Within r2SCAN+rVV10, BaLa3Te4 (R-3m) is found to have a cell volume per atom of 36 Å^3/atom. CaMn2O4 (Fddd) was studied in r2SCAN+U, where its cell volume per atom equals 12 Å^3/atom. In experiments on CaMn2O4 (Pbcm), the volume is 10.84 Å³/atom (280 K, diffraction). Cs2N2F (C2/m) was studied in r2SCAN, where its cell volume per atom equals 26 Å^3/atom. MgCdZn2S4 (I-4) was studied in r2SCAN+rVV10, where its cell volume per atom equals 21 Å^3/atom. Ca(SH)I (P63mc) was studied in r2SCAN+rVV10, where its cell volume per atom equals 27 Å^3/atom. Within r2SCAN, CaCuBi (P63/mmc) is found to have a cell volume per atom of 25 Å^3/atom. La2Si3O9 (P63/m) was studied in r2SCAN, where its cell volume per atom equals 14 Å^3/atom. Within r2SCAN, K2ZnGe2O6 (C2221) is found to have a cell volume per atom of 15 Å^3/atom. Within PBEsol, FeTiTe (F-43m) is found to have a cell volume per atom of 16 Å^3/atom. Sr2ScMoO6 (P21/c) was studied in r2SCAN, where its cell volume per atom equals 13 Å^3/atom. Within r2SCAN+U, CaCr(PO4)2 (C2/m) is found to have a cell volume per atom of 12 Å^3/atom. Within r2SCAN, Ta3AlC4 (Pm-3m) is found to have a cell volume per atom of 11 Å^3/atom. Ag2HgSiSeS3 (Pc) was studied in r2SCANh, where its cell volume per atom equals 23 Å^3/atom. YbZn2P2 (P-3m1) was studied in r2SCAN, where its cell volume per atom equals 18 Å^3/atom. As measured, YbZn2P2 (P-3m1) has a volume of 19.02 Å³/atom (diffraction). Within r2SCAN, Ca2HgTl (Amm2) is found to have a cell volume per atom of 29 Å^3/atom. double perovskite Sr2ScTaO6 (P21/c) was studied in r2SCAN, where its cell volume per atom equals 13 Å^3/atom. cesium manganese ferrocyanide (Cs2MnFe(CN)6) (Fm-3m) was studied in r2SCAN, where its cell volume per atom equals 18 Å^3/atom. Zr2AsTe (R3m) was studied in r2SCAN, where its cell volume per atom equals 23 Å^3/atom. Within r2SCAN, PrPdSb (P63/mmc) is found to have a cell volume per atom of 25 Å^3/atom. Ba2GaSn3 (Cm) was studied in r2SCAN, where its cell volume per atom equals 34 Å^3/atom. Within r2SCAN, PbTbCuSe3 (Pnma) is found to have a cell volume per atom of 24 Å^3/atom. Within HSE06, CaSb4O9 (P2/c) is found to have a cell volume per atom of 14 Å^3/atom. Sc3SiC3 (Cmcm) was studied in r2SCAN, where its cell volume per atom equals 13 Å^3/atom. Au3PTe2S2 (Pmn21) (spin polarization neglected) was studied in r2SCAN, where its cell volume per atom equals 27 Å^3/atom.